Calculated properties

At the DFT (PBEsol) level, the (10-10) surface of wurtzite ZnS (P63mc) (13.1 Å film) shows an ionization energy of 5.96 eV. Experiment gives ZnS (phase not stated) an ionisation energy of 7.5 eV.
At the PBE+D3(BJ) level, HfCl4 (P2/c) shows a mean electronic relative permittivity of 3.241.
At the r²SCAN+SOC level, MoNbN$_{2}$ (P-6m2, #187) shows a density of states within about 0.4 eV of the Fermi level of 0.404 states/eV per atom.
According to DFT (PBEsol), the (110) surface of Heusler LiAg2In (Fm-3m) (9.4 Å film) (remark: doubtful: it includes the strain energy of another functional's geometry) has a surface energy of 0.83 J/m2.
According to DFT-LDA, a 2D slab of NbBiSn$_{2}$O$_{6}$ (R3, #146) (1-layer) has a calculated band gap of 2.69 eV.
At the DFT (PBE) level, a neutral Bi interstitial in zinc-blende GaBi (F-43m) (32-atom cell) shows a density of states within about 0.4 eV of the Fermi level of 0.176 states/eV per atom.
According to DFT (PBE), a neutral Ti interstitial in Pb2TiTaO6 (P4/mmm) (30-atom cell) has a density of states within about 0.4 eV of the Fermi level of 0.358 states/eV per atom.
According to SCAN, Mn3Co (Pm-3m) (remark: doubtful) has a calculated band gap of 0.00 eV.
At the MACE-MPA-0+D3(BJ) (machine-learned potential) level, a neutral Ti interstitial in HfZrTi2O8 (Pm) (24-atom cell, from the pure elements) shows a defect formation energy of 1.25 eV.
At the PBE+D3(BJ) level, the neutral Sn self-interstitial (Sn$_\text{i}$) in Sn$_{2}$S$_{3}$Se (P3m1, #156) (24-atom simulation cell, with respect to the elemental phases) shows a defect formation energy of 0.36 eV.
At the DFT-LDA level, a 2D slab of 2H-WSSe (P6$_{3}$mc, #186) (1-layer) (remark: doubtful: it includes the strain energy of another functional's geometry) shows an energy of formation of -0.76 eV/atom.
At the rev-vdW-DF2 level, trirutile ZnSb$_{2}$O$_{6}$ shows a calculated smallest direct gap of 0.665 eV. Experiment gives it an optical gap of 3.38 eV (the weak onset of a forbidden direct transition, at an unstated temperature, from a Tauc plot, on a single crystal).
At the DFT-LDA level, InBr3 (C2/m) shows a calculated smallest direct gap of 2.332 eV.
According to LAK, Mo$_{2}$NbTaAs$_{8}$ (P1, #1) has a density of states within about 0.4 eV of the Fermi level of 0.391 states/eV per atom.
At the EAM (force field) level, NiCoFe (P3m1, #156) shows a volume of 11.2 Å³/atom.
According to DFT (PBEsol), a 2D slab of SnSO$_{4}$ has an electron affinity of 3.65 eV.